Computed values

crystal; symmetry; case; functional; remark; result; measured
Cu2ZnSiTe3S; Cm; Mn on Si's site; r2SCAN, against HSE06's band edges; -; "acceptor ionization energy 0.03 eV; energy separation between the deepest defect level and the nearest band edge 0.31 eV; defect emission peak energy 0.74 eV; classical carrier capture barrier ΔEb 2.33 eV"; -
V2InC(0001); P63/mmc, #194; -; the study of adsorption in the RPA (on RPBE's orbitals and structures); -; ΔE_RPA(top − best non-top site) for CO 0.42 eV; -
CaNi3Al2; P6/mmm; (10-10) surface; RPA, on RPBE's structures; -; adsorption energy of CO in the random phase approximation -1.88 eV; -
Rb2GeTe5; I4/mcm, #140; -; r2SCAN; -; magnetization M 0.00 μB per atom; -
BaIn(111); Pm-3m, #221; -; r2SCAN; -; surface formation energy 0.56 J m-2; -
HfPtZn2(331); Fm-3m, #225; -; r2SCAN; perhaps lowered by a distortion; surface formation energy 1.34 J m-2; -
CsGeTaS5(011); P-1, #2; -; r2SCAN+rVV10; -; E_vac − E_VBM 5.54 eV; -
LiBa3Ru2O9(110); Cmcm, #63; -; r2SCAN; may be polar; surface formation energy 0.68 J m-2; -
double perovskite La2MgGeO6; -; -; r2SCAN+rVV10; -; magnetization M 0.00 μB per atom; -
BaCa2(CO3)2F2; Cmcm, #63; -; r2SCAN; -; "STH level depth 2.29 eV; self-trapping energy EST of a hole 0.97 eV"; -
LaIr2Zn2; I4/mmm, #139; -; r2SCAN; -; "ρ 11.46 g/cm^3; energy relative to the most stable decomposition products 78 meV per atom; E_coh 4.76 eV/atom; D(EF) 0.51 per eV per atom"; -
tetragonal Ba2MgSi2O7(102); -; -; r2SCAN; -; surface formation energy 1.03 J m-2; -
Sr2PbO4; Pbam, #55; -; r2SCAN+rVV10; -; "modulus of rigidity 51 GPa; modulus of elasticity 131 GPa"; -
CuSn2Sb3(110); Cc, #9; -; the study of adsorption in HSE06 (starting from r2SCAN's structures); -; HSE06 ΔE_ads(N) 1.31 eV; -
NaCuO; I4/mmm, #139; -; r2SCAN; -; volume per atom 14.8 Å³ per atom; volume 15.27 Å³/atom (diffraction)
c-Zr3N4; -; N_i; r2SCAN, against HSE06's band edges; -; "donor depth below Ec 1.00 eV; acceptor ionization energy 0.64 eV; energy separation between the deepest defect level and the nearest band edge 0.64 eV"; -
LiZn2GaSe4; I-4; -; r2SCAN+rVV10; -; volume per atom 22.5 Å³ per atom; -
BaCeO3; Pnma, #62; -; r2SCAN; -; "modulus of rigidity 51 GPa; modulus of elasticity 133 GPa"; -
Fe8Co2Ge; P-1, #2; -; r2SCAN; -; "Wulff-averaged surface energy 2.376 J m-2; equilibrium crystal shape (ECS) flatness 1.03; elongation of the equilibrium crystal shape 1.02; particle sphericity from the Wulff construction 0.96; energy of formation for a particle 5 nanometres in size 0.117 eV/atom"; -
Li3Ni4Ga2(0001); P-3m1, #164; NSP calculation; r2SCAN; -; electron work function 2.62 eV; -
BaCa3Pb2O8(001); Pm, #6; -; r2SCAN; -; surface formation energy 1.01 J m-2; -
Rb2FeO4; Pnma, #62; -; HSE06; -; calculated direct band gap 3.59 eV; -
Cu2ZnSnSeS3; P1, #1; -; r2SCAN; -; volume per atom 20.6 Å³ per atom; -
Sc12Al11SbN24; Pm, #6; -; a learned potential, harmonic, on a structure that the potential relaxed and DFT didn't; -; "frequency of the softest zone-centre optic mode with a machine-learning interatomic potential (negative when imaginary) -100 cm^-1; MLIP highest zone-center phonon frequency without the non-analytical correction 798 cm^-1; MLIP-predicted frequency of the softest cell-doubling mode (negative for an unstable mode) -124 cm^-1; largest imaginary phonon frequency from a machine-learning potential (given as negative, 0 if none) -124 cm^-1; upper limit of the phonon spectrum predicted by an ML potential 863 cm^-1"; -